Simulation summary

When TiWAl (P6̄m2) (external pressure of 5 GPa) is calculated with GGA-PBEsol, the volume is 15.1 Å³/atom.
We ran HSE on ZrO2 (Pca21) and found that its computed band gap is 5.52 eV. Experiment gives ZrO2 (phase not stated) a band gap of 5.8 eV.
We ran GGA-PBEsol on C₅Si₉ (R3m) and found that its energy of formation is 0.10 eV/atom.
When NaBiTi2O6 (P4mm) is calculated with DFT-LDA, the volume is 11.7 Å³/atom.
We ran r²SCAN on GeTiN₂ (R3̄m) (remark: doubtful) and found that its density of states within about 0.2 eV of the Fermi level is 0.129 states/eV per atom.
When In₇GaAsSb₇ (R3m) is calculated with GGA-PBE, the energy of formation is -0.12 eV/atom.
When Zr₂Co₂In (P4/mbm) is calculated with GGA-PBE, the density is 8.064 g/cm³, the mean distance to the nearest neighbour is 2.673 Å, the lattice constant a is 7.231 Å, the lattice constant c is 3.270 Å and the mean distance from the Co site to its 9 nearest neighbours is 2.713 Å. As measured, Zr2Co2In (P4/mbm) has a = 7.205, c = 3.316 Å (powder, X-ray diffraction).
We ran HSE03 on Cs₂SnBrClI₄ (I4mm) (biaxial ε_∥ = +3%, (001) plane) and found that its computed band gap is 1.37 eV.